{"compound": "ScAuZnAl", "system": "(110) film, about 9 Å thick, with Hg for the outermost Zn", "method": "rMS-RPBEl", "D(E) averaged from about 0.2 eV below to about 0.2 eV above EF [states/eV per atom]": 0.379}
{"compound": "Bi₈Te₉S₃", "space_group": "Pm", "method": "r2SCAN+D3(BJ)", "effective mass of electrons [m_0]": 0.24}
{"compound": "Pt₄NiCu₄", "system": "(001)-oriented slab, film thickness ~7 Å, plane indexed on the ordered lattice, Ag replacing the outermost Cu atoms", "method": "HSE", "WF [eV]": 4.8}
{"compound": "Pt₁₂GaSn₃", "space_group": "P4/mmm", "system": "gold on the platinum site (site 2 of 5), 1 of 24 replaced", "method": "TM", "D(E) averaged from about 0.4 eV below to about 0.4 eV above EF [states/eV per atom]": 0.346}
{"compound": "Ag₅In₃", "space_group": "Cmmm", "system": "gold on the silver site (site 1 of 3), 1 of 20 replaced", "method": "r²SCAN", "substitution energy E_sub [eV]": -0.2}
{"compound": "bismuth indate (BiInO₃)", "space_group": "R3c", "method": "r²SCAN", "average volume per atom [Å³/atom]": 15, "observed": "BiInO3 (Pna21): volume 13.99 Å³/atom (diffraction)"}
{"compound": "NiCu₂Si", "space_group": "I4̄m2", "method": "HSE", "remark": "doubtful: it includes the strain energy of another functional's geometry", "E_form [eV per atom]": -0.2}
{"compound": "VMn₂Zn", "space_group": "P4/mmm", "method": "SevenNet-l3i5 (machine-learned potential)", "remark": "doubtful: it relaxed to a cell whose proportions differ from the given one's by over 8%", "bulk modulus [GPa]": 131}